Simulation summary

With r2SCAN+U, we obtain for orthorhombic LiNi$_2$FeO$_4$ (Imma) a volume of 9.0 Å³/atom.
Calculations on Y4IrGe3 (Pmm2) with r2SCAN yield a volume of 22.6 Å³/atom.
As measured, BaI2 (Pnma) has a volume of 42.18 Å³/atom (diffraction). Calculations on orthorhombic BaI$_2$ (barium diiodide) (Pnma) with r2SCAN+rVV10 yield a volume of 47.8 Å³/atom.
Calculations on rhombohedral Sc$_3$Ir$_9$B$_4$ (R-3m) with PBE yield a volume of 14.1 Å³/atom.
With r2SCAN+rVV10, we obtain for trigonal PtSn$_2$S$_6$ (P-31m) a volume of 22.1 Å³/atom.
Experimentally, PbZrO3 (Pbam) has a volume of 14.27 Å³/atom (100 K, diffraction). Calculations on PbZrO3 (R3c) with PBE yield a volume of 14.8 Å³/atom.
Calculations on hexagonal WTeSe (P6$_3$mc) with r2SCAN+D4 yield a volume of 23.2 Å³/atom.
Calculations on hexagonal ScMnBi$_2$ (P-6m2) with r2SCAN yield a volume of 25.9 Å³/atom.
Calculations on tetragonal NaNiF$_2$ (P4/mmm) with r2SCAN yield a volume of 11.8 Å³/atom.
With PBE, we obtain for trigonal MgCuAlAs$_2$ (P3m1) a volume of 19.0 Å³/atom.
Experimentally, RbCu2TaSe4 (Ama2) has a volume of 26.66 Å³/atom (diffraction). Calculations on orthorhombic RbCu$_2$TaSe$_4$ (Ama2) with PBE yield a volume of 28.1 Å³/atom.
Calculations on cubic CsK$_2$Sb (caesium potassium antimonide) (Fm-3m) with PBE yield a volume of 41.9 Å³/atom.
With r2SCAN+U, we obtain for HeCoF3 (I41/amd) a volume of 13.3 Å³/atom.
With r2SCAN, we obtain for orthorhombic AlSi$_2$P$_5$ (Cmc2$_1$) a volume of 16.8 Å³/atom.
With r2SCAN, we obtain for orthorhombic Cs$_2$BeSn (Cmcm) (spin-unpolarized) a volume of 41.4 Å³/atom.
Experiment gives As (R-3m) a volume of 21.30 Å³/atom (4 K, diffraction). Calculations on orthorhombic As (arsenic) (Cmmm) (spin-unpolarized) with PBE yield a volume of 20.6 Å³/atom.
With r2SCAN+rVV10, we obtain for monoclinic Fe$_2$VS$_4$ (Pc) a volume of 16.5 Å³/atom.
With PBE, we obtain for orthorhombic ZnSiN2 (Pna21) a volume of 10.6 Å³/atom.
Calculations on monoclinic NbMoO$_4$ (C2/m) with r2SCAN+D4 yield a volume of 11.3 Å³/atom.
With r2SCAN, we obtain for Lu2Ni2Ge (Immm) a volume of 17.1 Å³/atom.
Calculations on LiMn7IrGe3 (Imm2) with r2SCAN yield a volume of 14.0 Å³/atom.
Calculations on FeOF (Pmn21) with r2SCAN yield a volume of 10.9 Å³/atom.
Calculations on hexagonal LaSi$_2$ (lanthanum disilicide) (P6/mmm) with r2SCAN yield a volume of 21.7 Å³/atom.
With r2SCAN, we obtain for KAl2F7 (I4/mmm) a volume of 10.6 Å³/atom.
With PBE, we obtain for LiSi2B (C2221) a volume of 13.2 Å³/atom.
Measurements on CsPbCl3 (Pm-3m) find a volume of 35.22 Å³/atom (diffraction). Calculations on orthorhombic CsPbCl$_3$ (caesium lead chloride) (Fddd) with r2SCAN+rVV10 yield a volume of 39.6 Å³/atom.
With r2SCAN+rVV10, we obtain for monoclinic K$_2$GeTeS$_2$ (C2/m) a volume of 30.6 Å³/atom.
Measurements on Cs2O (R-3m) find a volume of 33.10 Å³/atom (diffraction). With PBE, we obtain for tetragonal Cs$_2$O (dicesium oxide) (P4/nmm) a volume of 32.8 Å³/atom.
Calculations on AlSiCN (P3m1) with r2SCAN yield a volume of 10.4 Å³/atom.
With r2SCAN, we obtain for tetragonal Li$_2$SrSiO$_4$ (lithium strontium orthosilicate) (I-42m) a volume of 11.1 Å³/atom.
Calculations on monoclinic LiMnO$_3$ (Cc) with r2SCAN yield a volume of 8.6 Å³/atom.
In the lab, BiFeO3 (R3c) shows a volume of 12.36 Å³/atom (296 K, diffraction). With r2SCAN+rVV10, we obtain for tetragonal bismuth iron oxide a volume of 13.0 Å³/atom.